Simulation summary

crystal  space group  system  theory  remark  result  experiment
PdNiCuSn  Pmmm, orthorhombic  +3.6% shear deformation between [001] and [010]  HSE06  -  density of states within about 0.2 eV of the Fermi level 0.314 states/eV per atom; mean Fermi velocity 7.833 10⁵ m/s; energy relative to the unstrained cell 4.273 meV/atom; shear stress 2.617 GPa  -
LuFeSi  P4/nmm, tetragonal  -  PBEsol  -  density of states within about 0.2 eV of the Fermi level 0.857 states/eV per atom; shear modulus (Hill average) 66.54 GPa; Young's modulus (Hill average) 167.9 GPa; elastic constant C11 220.8 GPa; elastic constant C12 62.62 GPa; elastic constant C13 82.32 GPa  -
Ag2Au6GeSb  C2  on the lattice of Ag2Au6InSb  HSE06  -  density of states within about 0.2 eV of the Fermi level 0.223 states/eV per atom  -
LaPtGe2  Cmcm, orthorhombic  -  r2SCAN  -  density of states within about 0.2 eV of the Fermi level 0.337 states/eV per atom  -
MoSi2-type Au2Al  I4/mmm  -  sX-LDA  -  density of states within about 0.2 eV of the Fermi level 0.216 states/eV per atom; mean Fermi velocity 13.12 10⁵ m/s  -
Zn3CuO  Pm-3m, cubic  -  PBEsol  -  density of states within about 0.2 eV of the Fermi level 0.265 states/eV per atom; shear modulus (Hill average) 19.43 GPa; Young's modulus (Hill average) 54.91 GPa; elastic constant C11 129.0 GPa; elastic constant C12 93.91 GPa; elastic constant C44 20.80 GPa  -
FeIn4  Im-3m, cubic  -  r2SCAN  doubtful  density of states within about 0.2 eV of the Fermi level 0.427 states/eV per atom; shear modulus (Hill average) 40.08 GPa; Young's modulus (Hill average) 97.79 GPa; Poisson's ratio (Hill average) 0.220; longitudinal speed of sound in a polycrystal 3.925 km/s; transverse speed of sound in a polycrystal 2.351 km/s  -
RuNi3  Pm-3m  on the lattice of RuPd3  PBEsol+SOC  -  density of states within about 0.2 eV of the Fermi level 1.471 states/eV per atom; largest spin moment on one atom 1.865 μB; largest orbital moment on one atom, in size 0.100 μB  -
Cd3SnS3Te  Amm2, orthorhombic  -  LDA  -  density of states within about 0.2 eV of the Fermi level 0.147 states/eV per atom  -
ZrTi5AlSb2  Amm2  -  r2SCAN-L  -  density of states within about 0.2 eV of the Fermi level 0.474 states/eV per atom  -
Hg2Pt2Ga  P4/mbm  -  r2SCAN  -  density of states within about 0.2 eV of the Fermi level 0.351 states/eV per atom; energy relative to the Immm structure 61.43 meV/atom  -
C2GeSi  R3m  -  BEEF-vdW  -  density of states within about 0.2 eV of the Fermi level 0.212 states/eV per atom  -
FeAu  Pm-3m  -  r2SCAN+SOC  not the ground state  density of states within about 0.2 eV of the Fermi level 0.865 states/eV per atom; largest spin moment on one atom 3.196 μB; largest orbital moment on one atom, in size 0.055 μB; energy relative to the P4/mmm structure 95.09 meV/atom  FeAu (P4/mmm): ordered moment = 2.5 μB (film, for Fe)
CaSb2RuO6  R3  -4.5% uniaxial strain along [0001], other dimensions held  OFR2  -  density of states within about 0.2 eV of the Fermi level 0.404 states/eV per atom; spin polarisation near the Fermi level -93.04 %; largest spin moment on one atom 1.274 μB  -
AuBi  Cmmm, orthorhombic  using the AuIn cell parameters  rSCAN  -  density of states within about 0.2 eV of the Fermi level 0.382 states/eV per atom; mean Fermi velocity 12.19 10⁵ m/s  -
La2NiO4  I4/mmm, tetragonal  +5.4% shear deformation between [100] and [001]  r2SCAN  not the ground state  density of states within about 0.2 eV of the Fermi level 0.034 states/eV per atom; largest spin moment on one atom 1.658 μB; energy relative to the unstrained cell 8.951 meV/atom; shear stress 3.959 GPa  unstrained La2NiO4 (phase not stated): ordered moment = 1.68 μB (for Ni, neutron diffraction)
Eu2BiSb2  Immm, orthorhombic  uniaxially strained by +1% along [010]  r2SCAN  -  density of states within about 0.2 eV of the Fermi level 1.392 states/eV per atom; spin polarisation near the Fermi level 79.16 %; largest spin moment on one atom 6.467 μB  -
LaNb2Al4  I4/mmm  -  r2SCAN  -  density of states within about 0.2 eV of the Fermi level 0.799 states/eV per atom; shear modulus (Hill average) 58.32 GPa; Young's modulus (Hill average) 147.6 GPa; elastic constant C11 196.2 GPa; elastic constant C12 74.94 GPa; elastic constant C13 64.00 GPa  -
AgRu7  Fm-3m  on the lattice of AgAl7  vdW-DF  -  density of states within about 0.2 eV of the Fermi level 1.948 states/eV per atom  -
Zr3NiO  Cmcm, orthorhombic  biaxial ε∥ = +2.25%, (010) plane  SG4  doubtful: the average over energy may be far from the value at the Fermi level itself, and can even change the other way  density of states within about 0.2 eV of the Fermi level 0.701 states/eV per atom  -
Sr2CoPd3Al4  P-4m2, tetragonal  -  r2SCAN  -  density of states within about 0.2 eV of the Fermi level 0.477 states/eV per atom; spin polarisation near the Fermi level 4.86 %; largest spin moment on one atom 1.494 μB  -
Na2IrF6  P-31m  at 5 GPa  rev-vdW-DF2  -  density of states within about 0.2 eV of the Fermi level 0.828 states/eV per atom; spin polarisation near the Fermi level -97.15 %; largest spin moment on one atom 0.693 μB  -
Ti2CoPd  P4/mmm, tetragonal  -  LDA  -  density of states within about 0.2 eV of the Fermi level 1.232 states/eV per atom; mean Fermi velocity 2.209 10⁵ m/s  -
ordered TaSb0.5As0.25P0.25  P-3m1, trigonal  -  HISS  doubtful: it relaxed to a cell whose proportions differ from the given one's by over 8%  density of states within about 0.2 eV of the Fermi level 0.104 states/eV per atom  -